Simulation summary

| Compound | Symmetry | System | Method | Calculated band gap [eV] | measured |
|---|---|---|---|---|---|
| In3Al4As6Sb | Imm2 | on the lattice of Ga3Al4As6Sb | DFT-HSE06 | 1.4 | - |
| MnAt2 | C2/m | - | HSE06+D3(BJ) | 2.8 | - |
| cupric telluride | P42/mnm | - | DFT-r2SCAN | 0.0 | - |
| ZrCuSi | P63/mmc | - | LDA (VWN) | 0.0 | - |
| Mg2SiSe4 | P-3m1 | - | vdW-DF2 | 1.4 | - |
| Fe2Si8As3P5 | P1 | P1 order with 53% unlike pairs | HSEsol | 1.8 | - |
| α-elemental nitrogen | Pa-3 | started as P213 | DSH | 15.0 | N2 (Pa-3): optical gap = 8.5 eV (film, 6 K, VUV absorption) |
| Ba3MoO6 | C2/m | - | r2SCAN0 | 4.3 | - |
| xenon | Im-3m | at 2 GPa | HSE06+D3 | 7.5 | Xe (Fm-3m) at ambient pressure: band gap = 9.3 eV (exciton series limit in absorption and reflection) |
| YSc2In2N5 | I4/mmm | - | DFT-HSE06 | 1.7 | - |
| Sc2CoAl4Ge2 | I4/mmm | -2.4% biaxial strain in the (100) plane | DFT-PBEsol | 0.0 | - |
| Rb4IrO4 | C2/m | - | GW (G₀W₀@r2SCAN) | 2.8 | - |